chalcopyrite MgSiAs2 (I-42d), Rh substituting for Mg, 1 in 16 by DFT-HSE06 (remark: doubtful: it includes the strain energy of another functional's geometry) → substitutional energy 1.74 eV
In3Zr2 (P4/m) by DFT-HSE06 → calculated band-gap energy 0.00 eV
AuKI4 (P2_1/c) by PET-OMAD-S (machine-learned potential) → volume per atom 38.3 Å³/atom [measured: volume 38.89 Å³/atom (diffraction)]
V6Pd3NiAg2 (C2/m) by optB86b-vdW (remark: doubtful: it includes the strain energy of another functional's geometry) → E_form 0.03 eV per atom
Ag4PdCa5 (P4/mmm), (101) slab, t_film = 3.5 Å by optB88-vdW → DOS within ~0.2 eV of E_F 0.790 states/eV per atom
dreyerite (VBiO4), Al_{V} center, on 1 of 6 sublattice sites by PET-OMAD-S (machine-learned potential) → substitutional energy 3.31 eV
V4Ag3CuO12 (Immm) by DFT-r2SCAN (remark: doubtful: the cell and its end members may not have kept one structure) → enthalpy of mixing ΔH_mix from the Im-3 end members CuVO3 and AgVO3 -0.056 meV/atom
CuNiZr2 (P2_1/m), (001) slab, t_film = 5.9 Å by vdW-DF3-opt1 → DOS within ~0.2 eV of E_F 1.159 states/eV per atom